Computed values

BrI2Na3 in I4/mmm, (110) face, 15.7 Å thick
functional: HSE06
calculated lowest direct band-gap energy E_dir: 4.819 eV

gallium aluminum selenide (GaAlSe3) in Cmc2_1, atomically thin sheet, thickness of 3 layers
functional: GW (G0W0@r2SCAN)
calculated lowest direct band-gap energy E_dir: 3.252 eV

lanthanum copper sulfide (LaCuS2) in P3m1
functional: HSE12
calculated lowest direct band-gap energy E_dir: 3.224 eV

magnesium titanium oxide (MgTiO3) in P-1, (010) face, 9.7 Å thick
functional: mTASK
calculated lowest direct band-gap energy E_dir: 4.720 eV
measured: bulk MgTiO3 (geikielite, R-3): band gap 3.7 eV

At6Cs2Po in Fm-3m, (111) face, 6.9 Å thick
functional: HSE06
calculated lowest direct band-gap energy E_dir: 2.157 eV

francium potassium yttrium bromide (Fr2KYBr6) in Fm-3m, (110) face, 8.2 Å thick
functional: HSE06
calculated lowest direct band-gap energy E_dir: 5.081 eV

HfS2Se2Zr in C2/m
functional: rev-vdW-DF2
calculated lowest direct band-gap energy E_dir: 0.736 eV

CdGeO6Te in P312
functional: HSE06
calculated lowest direct band-gap energy E_dir: 4.363 eV

cesium magnesium chloride (Cs2MgCl4) in I4/mmm, (100) face, 10.1 Å thick
functional: PBEsol
calculated lowest direct band-gap energy E_dir: 4.653 eV

AgTlO2 in R-3m, (11-20) surface, 12.0 Å film
functional: HSE06
calculated lowest direct band-gap energy E_dir: 0.720 eV

cesium cadmium indium phosphide (CsCdInP2) in C2/m, (100) face, 13.7 Å thick
functional: HSE06
calculated lowest direct band-gap energy E_dir: 1.416 eV

ramsdellite O2Ti
functional: WC
calculated lowest direct band-gap energy E_dir: 2.652 eV
measured: O2Ti (anatase, I41/amd): smallest direct gap 3.98 eV (experiment quoted from earlier work)

F2I2O6Sn in P2_1, atomically thin sheet, thickness of 2 layers
functional: HSE06+D3
calculated lowest direct band-gap energy E_dir: 4.912 eV
measured: bulk F2I2O6Sn (P21): band gap 4.08 eV

IORb3 in P6_3/mmc, (11-20) face, 15.4 Å thick
functional: PBEsol
calculated lowest direct band-gap energy E_dir: 0.774 eV

CuOSSc in P4/nmm
functional: HISS
calculated lowest direct band-gap energy E_dir: 3.371 eV
orientationally averaged effective hole mass (harmonic average): 0.742 mₑ

aluminum phosphide (AlP) in P4_2/mnm, (001) face, 7.8 Å thick
functional: r2SCAN
calculated lowest direct band-gap energy E_dir: 2.601 eV
measured: bulk AlP (zincblende, F-43m): smallest direct gap 3.63 eV (4 K, optical)